{"compound": "LuIn3", "space_group": "Pm-3m", "method": "rev-vdW-DF2", "ν_VRH": 0.312, "longitudinal acoustic velocity (polycrystalline average) [km/s]": 3.155, "polycrystalline transverse sound velocity [km/s]": 1.648, "Debye temperature derived from elastic moduli [K]": 190.3, "experiment": "Debye temperature = 151 K (single crystal, Grüneisen-Bloch fit to resistivity)"}
{"compound": "TiTaAl2", "space_group": "Pmmm", "method": "PBEsol", "ν_VRH": 0.284, "longitudinal acoustic velocity (polycrystalline average) [km/s]": 5.719, "polycrystalline transverse sound velocity [km/s]": 3.139, "Debye temperature derived from elastic moduli [K]": 413.1}
{"compound": "cadmium tin arsenide (CdSnAs2)", "space_group": "P-4m2", "method": "PBEsol", "remark": "doubtful", "ν_VRH": 0.331, "longitudinal acoustic velocity (polycrystalline average) [km/s]": 3.832, "polycrystalline transverse sound velocity [km/s]": 1.927, "Debye temperature derived from elastic moduli [K]": 211.8, "experiment": "CdSnAs2 (I-42d): transverse speed of sound = 2.06 km/s, Debye temperature = 234.4 K (T -> 0 K)"}
{"compound": "ZrCd2", "space_group": "Fd-3m", "method": "PBEsol", "ν_VRH": 0.294, "longitudinal acoustic velocity (polycrystalline average) [km/s]": 4.413, "polycrystalline transverse sound velocity [km/s]": 2.384, "Debye temperature derived from elastic moduli [K]": 289.2}
{"compound": "AuAl5S8", "space_group": "F-43m", "method": "AM05", "ν_VRH": 0.328, "longitudinal acoustic velocity (polycrystalline average) [km/s]": 6.066, "polycrystalline transverse sound velocity [km/s]": 3.069, "Debye temperature derived from elastic moduli [K]": 387.3}
{"compound": "zinc-blende GaP", "space_group": "F-43m", "method": "r2SCAN", "ν_VRH": 0.243, "theoretical Vickers hardness (Hv, empirical model) [GPa]": 8.466, "longitudinal acoustic velocity (polycrystalline average) [km/s]": 6.374, "polycrystalline transverse sound velocity [km/s]": 3.713, "Debye temperature derived from elastic moduli [K]": 447.6, "experiment": "Poisson's ratio = 0.31 (single crystal), Knoop hardness = 950 kgf/mm² (zinc-blende), longitudinal speed of sound = 6.33 km/s, transverse speed of sound = 3.75 km/s, Debye temperature = 446 K (sphalerite)"}
{"compound": "Rb2PtH6", "space_group": "Fm-3m", "system": "on the lattice of Cs2PtH6", "method": "vdW-DF", "ν_VRH": 0.191, "longitudinal acoustic velocity (polycrystalline average) [km/s]": 2.124, "polycrystalline transverse sound velocity [km/s]": 1.313, "Debye temperature derived from elastic moduli [K]": 156.2}
{"compound": "BaSrTi2O6", "space_group": "Fm-3m", "method": "r2SCAN+rVV10", "ν_VRH": 0.232, "longitudinal acoustic velocity (polycrystalline average) [km/s]": 7.920, "polycrystalline transverse sound velocity [km/s]": 4.677, "Debye temperature derived from elastic moduli [K]": 668.4}
{"compound": "ThPt2", "space_group": "Fd-3m", "method": "PBEsol", "ν_VRH": 0.326, "longitudinal acoustic velocity (polycrystalline average) [km/s]": 4.073, "polycrystalline transverse sound velocity [km/s]": 2.071, "Debye temperature derived from elastic moduli [K]": 257.7}
{"compound": "cubic perovskite cesium cadmium fluoride", "space_group": "Pm-3m", "method": "r2SCAN", "ν_VRH": 0.309, "longitudinal acoustic velocity (polycrystalline average) [km/s]": 4.331, "polycrystalline transverse sound velocity [km/s]": 2.278, "Debye temperature derived from elastic moduli [K]": 288.9, "experiment": "Poisson's ratio = 0.307 (perovskite (cubic), 298 K, Hill average from single-crystal constants, ultrasonic pulse), longitudinal speed of sound = 4.226 km/s (cubic perovskite, 298 K, Hill average of single-crystal elastic constants, ultrasonic pulse), Debye temperature = 284.2 K (perovskite (cubic), 298 K, from elastic constants, from room-temperature elastic constants, Hill average)"}
{"compound": "δ-hafnium nitride", "method": "PBEsol", "remark": "doubtful", "ν_VRH": 0.253, "longitudinal acoustic velocity (polycrystalline average) [km/s]": 6.037, "experiment": "Poisson's ratio = 0.28 (sound velocity)"}
{"compound": "half-Heusler LiMgBi", "method": "r2SCAN", "ν_VRH": 0.208, "longitudinal acoustic velocity (polycrystalline average) [km/s]": 3.663, "polycrystalline transverse sound velocity [km/s]": 2.224, "Debye temperature derived from elastic moduli [K]": 246.8}
{"compound": "beta1-Cu3Al", "space_group": "Fm-3m", "method": "PBE", "remark": "doubtful", "ν_VRH": 0.381}
{"compound": "Al4P3N", "space_group": "P-43m", "method": "LDA", "ν_VRH": 0.273, "theoretical Vickers hardness (Hv, empirical model) [GPa]": 8.688, "longitudinal acoustic velocity (polycrystalline average) [km/s]": 8.367, "polycrystalline transverse sound velocity [km/s]": 4.672, "Debye temperature derived from elastic moduli [K]": 603.2}
{"compound": "cubic perovskite cesium lead fluoride", "method": "PBE", "ν_VRH": 0.315, "longitudinal acoustic velocity (polycrystalline average) [km/s]": 3.312, "polycrystalline transverse sound velocity [km/s]": 1.722, "Debye temperature derived from elastic moduli [K]": 200.1}
{"compound": "Ba2LuNbO6", "space_group": "Fm-3m", "method": "PBE", "ν_VRH": 0.244, "longitudinal acoustic velocity (polycrystalline average) [km/s]": 6.050, "polycrystalline transverse sound velocity [km/s]": 3.519, "Debye temperature derived from elastic moduli [K]": 471.5}
{"compound": "zinc-blende indium phosphide", "method": "LDA", "ν_VRH": 0.298, "theoretical Vickers hardness (Hv, empirical model) [GPa]": 5.116, "longitudinal acoustic velocity (polycrystalline average) [km/s]": 4.890, "polycrystalline transverse sound velocity [km/s]": 2.622, "Debye temperature derived from elastic moduli [K]": 299.9, "experiment": "Poisson's ratio = 0.36, microindentation hardness = 4.1 GPa, longitudinal speed of sound = 5.13 km/s, transverse speed of sound = 3.08 km/s, Debye temperature = 412 K (sphalerite, 140 K, calorimetric, from heat capacity at the stated temperature)"}
{"compound": "cubic gallium arsenide", "method": "LDA", "ν_VRH": 0.241, "theoretical Vickers hardness (Hv, empirical model) [GPa]": 6.934, "longitudinal acoustic velocity (polycrystalline average) [km/s]": 4.990, "polycrystalline transverse sound velocity [km/s]": 2.914, "Debye temperature derived from elastic moduli [K]": 342.3, "experiment": "Poisson's ratio = 0.24, Knoop hardness = 750 kgf/mm² (300 K), longitudinal speed of sound = 5150 m/s, transverse speed of sound = 3.35 km/s (300 K), Debye temperature = 360 K (300 K)"}
{"compound": "cubic PTO", "space_group": "Pm-3m", "system": "on the lattice of BaTiO3", "method": "PBEsol", "ν_VRH": 0.265, "longitudinal acoustic velocity (polycrystalline average) [km/s]": 5.781, "polycrystalline transverse sound velocity [km/s]": 3.268, "Debye temperature derived from elastic moduli [K]": 464.4, "experiment": "unstrained PbTiO3 (phase not stated): Poisson's ratio = 0.2 (approximate, ceramic with PbTiO3 main phase); unstrained PbTiO3 (P4mm): Debye temperature = 337 K (polycrystal, calorimetric, specific heat)"}
{"compound": "CdZn3Te4", "space_group": "P-43m", "method": "PBEsol", "ν_VRH": 0.313, "longitudinal acoustic velocity (polycrystalline average) [km/s]": 3.601, "polycrystalline transverse sound velocity [km/s]": 1.878, "Debye temperature derived from elastic moduli [K]": 202.6}
{"compound": "lutetium stannate (Lu2Sn2O7)", "space_group": "Fd-3m", "method": "PBEsol", "ν_VRH": 0.272, "longitudinal acoustic velocity (polycrystalline average) [km/s]": 6.077, "polycrystalline transverse sound velocity [km/s]": 3.399, "Debye temperature derived from elastic moduli [K]": 486.9}
{"compound": "zinc-blende CdS", "space_group": "F-43m", "method": "LAK", "ν_VRH": 0.387, "longitudinal acoustic velocity (polycrystalline average) [km/s]": 4.129, "polycrystalline transverse sound velocity [km/s]": 1.772, "Debye temperature derived from elastic moduli [K]": 199.8, "experiment": "CdS (P63mc): transverse speed of sound = 1.8 km/s (300 K); CdS (hexagonal, P63mc): Poisson's ratio = 0.38 (293 K, polycrystal average from single-crystal data), Debye temperature = 215 K; CdS (hexagonal, point group 6mm, P63mc): longitudinal speed of sound = 4500 m/s (single crystal, extensional mode)"}
{"compound": "B1 titanium carbide", "method": "r2SCAN", "ν_VRH": 0.203, "longitudinal acoustic velocity (polycrystalline average) [km/s]": 10.33, "polycrystalline transverse sound velocity [km/s]": 6.303, "Debye temperature derived from elastic moduli [K]": 956.6, "experiment": "Poisson's ratio = 0.182 (rock salt), longitudinal speed of sound = 10.03 km/s (298 K), transverse speed of sound = 6.1 km/s (ceramic, 96% dense, pulse-echo ultrasonic), Debye temperature = 923 K"}
{"compound": "cubic strontium stannate", "method": "PBE", "ν_VRH": 0.243, "longitudinal acoustic velocity (polycrystalline average) [km/s]": 6.526, "polycrystalline transverse sound velocity [km/s]": 3.800, "Debye temperature derived from elastic moduli [K]": 521.9}